Simulation summary

With r²SCAN, we obtain for VPd6Ga (space group P4/mmm) a bulk modulus of 181 GPa.
Calculations on calcium metaborate (space group P21) with r²SCAN yield a bulk modulus of 173 GPa.
With r²SCAN, we obtain for Ru2O5 (space group Pbcm) a bulk modulus of 173 GPa.
Calculations on ramsdellite manganese dioxide (space group Pnma) with r2SCAN+U yield a bulk modulus of 148 GPa. In the lab, MnO2 (pyrolusite, P42/mnm) shows a bulk modulus of 260 GPa (isothermal).
Calculations on H12 Mg3 Rh2 (space group P-3) with r²SCAN yield a bulk modulus of 50 GPa.
Calculations on Ni5PtO8 (space group Immm) with r2SCAN+U yield a bulk modulus of 153 GPa.
Calculations on Cu1 Fe2 H1 K2 S4 (space group Aem2) with r²SCAN yield a bulk modulus of 31 GPa.
Calculations on ZnIn2Sb2Te (space group P3m1) with r2SCAN+rVV10 yield a bulk modulus of 41 GPa.
With r²SCAN, we obtain for Li2O (space group P-3) a bulk modulus of 82 GPa. Measurements on Li2O (Fm-3m) find a bulk modulus of 82 GPa (300 K, from elastic constants by inelastic neutron scattering).
Calculations on Ga1 Hg2 Li1 S4 (space group I-4) with r2SCAN+rVV10 yield a bulk modulus of 55 GPa.
Calculations on Na3Mg3Hf7TaN14 (space group R3) with r²SCAN yield a bulk modulus of 190 GPa.
Calculations on Be1 O20 Ti11 (space group P-1) with r2SCAN+U yield a bulk modulus of 170 GPa.
Calculations on Be1 N2 P1 (space group C2/m) with r²SCAN yield a bulk modulus of 192 GPa.
With r²SCAN, we obtain for AgGaAl2 (space group R-3m) a bulk modulus of 88 GPa.
With r2SCAN+rVV10, we obtain for B2 H2 O5 Sr1 (space group P21/c) a bulk modulus of 121 GPa.
With r²SCAN, we obtain for CmCoSi (space group Pnma) a bulk modulus of 99 GPa.
With r²SCAN, we obtain for Mn1 Ni1 Si2 (space group P21) a bulk modulus of 185 GPa.
With r²SCAN, we obtain for Cr1 Mo1 N2 (space group Pmn21) a bulk modulus of 299 GPa.
Calculations on W2Be3Si (space group P63/mmc) with r²SCAN yield a bulk modulus of 240 GPa.
With r²SCAN, we obtain for aluminum tantalate (space group I41md) a bulk modulus of 238 GPa.
With r²SCAN, we obtain for B1 Os5 Re4 (space group P-6m2) a bulk modulus of 410 GPa.
Calculations on Cr1 Mn3 Ti1 Zr1 (space group P63mc) with r²SCAN yield a bulk modulus of 62 GPa.
Calculations on Rh1 Sb5 Ti10 (space group I422) with r²SCAN yield a bulk modulus of 132 GPa.
With r²SCAN, we obtain for C1 Fe1 Mo1 (space group Fdd2) a bulk modulus of 230 GPa.
With r²SCAN, we obtain for Ca1 Fe1 Ni1 P2 (space group I-4m2) a bulk modulus of 69 GPa.
With r2SCAN+rVV10, we obtain for potassium monophosphide (space group P212121) a bulk modulus of 23 GPa.
Calculations on As8 Co1 Ru3 (space group P2/m) with r²SCAN yield a bulk modulus of 152 GPa.
Calculations on InMoO3 (space group P-1) with r²SCAN yield a bulk modulus of 189 GPa.
Calculations on Mn1 Mo1 N1 (space group Pmn21) with r²SCAN yield a bulk modulus of 201 GPa.
Calculations on Mn3Ir4Ga (space group P-6m2) with r²SCAN yield a bulk modulus of 216 GPa.
Calculations on Ba2 Ir1 N1 O3 (space group Immm) with r²SCAN yield a bulk modulus of 131 GPa.
With GGA-PBEsol, we obtain for orthorhombic-I zirconium dioxide (space group Pbca) a bulk modulus of 220 GPa. Experiment gives it a bulk modulus of 220 GPa (high-pressure orthorhombic-I, powder, isothermal, zero-pressure value from 10-25 GPa data, derivative assumed 5, static compression).